DFT results

Task: estimate the HSE06@PBE result for AlGaO3 (space group R3c).
Answer: calculated smallest valence-to-conduction band gap at the same k-point 6.077 eV
In experiments on AlGaO3 (alloy, R-3c), the band gap is 6.45 eV (film, XPS energy-loss onset).

Q: What does DFT-PBEsol give for the (11-20) surface of CSi3 (space group P3m1) (8.4 Å film) (remark: doubtful: the gap is so narrow that the bands may be crossed or inverted)?
A: The calculated smallest valence-to-conduction band gap at the same k-point is 0.267 eV.

Task: estimate the SevenNet-l3i5+D3(BJ) (machine-learned potential) result for a sheet of Hf3ZrN4Cl4 (space group Cm) (2 layers).
Answer: cleavage energy 0.33 J m-2

Q: What does DFT-PBEsol give for Ga at the Si position (site 4 of 5) in ordered Sn0.375Si0.625 (space group P3m1) (1-in-20 replacement)?
A: The unit-cell edge length a is 4.067 Å, the unit-cell parameter c is 13.86 Å, the mean dopant–neighbour distance over the 4 closest atoms is 2.501 Å and the relative variation of the volume per atom is 0.266 %.

Q: What does DFT-PBE give for Cd4Te2SeS (space group P-42m)?
A: The ΔE_f is -0.53 eV/atom.

Task: estimate the MS2 result for the Pb2Si(010) surface (space group Imm2) (20.8 Å thick) (remark: doubtful: it includes the strain energy of another functional's geometry).
Answer: surface energy per unit area 0.03 J m-2

Task: estimate the CHGNet 0.3.0 (machine-learned potential) result for the In2GaAlN4(11-20) surface (space group P3m1) (8.4 Å thick).
Answer: surface energy per unit area 0.72 J m-2

Q: What does DFT-PBE give for F at the O position (next to 2 Hf) in ordered Hf0.5Zr0.5O2 (space group P-4m2) (with 25% fluorine)?
A: The unit-cell parameter c is 5.816 Å, the mean dopant–neighbour distance over the 2 closest atoms is 2.217 Å and the relative variation of the volume per atom is 9.163 %.

Task: estimate the DFT-PBE result for a neutral missing Al atom (site 1 of 2) in InAl2BP4 (space group P3m1) (32-atom host supercell, chemical potentials taken from the elemental phases) (remark: doubtful).
Answer: formation enthalpy 3.69 eV

Task: estimate the PBEsol0 result for InScO3 (space group R3c).
Answer: calculated band-gap energy 5.08 eV

Q: What does PET-OMat-S (machine-learned potential) give for Pd5Pt3 (space group I4/mmm)?
A: The K_0 is 194 GPa.

Q: What does DFT-PBEsol give for a neutral Sr vacancy (17-fold site) in Sr3Zn4Sb4 (space group C2/m) (33-atom cell)?
A: The mean outward relaxation of the nearest neighbours around the defect is -0.058 Å and the largest displacement magnitude among host-lattice atoms is 0.277 Å.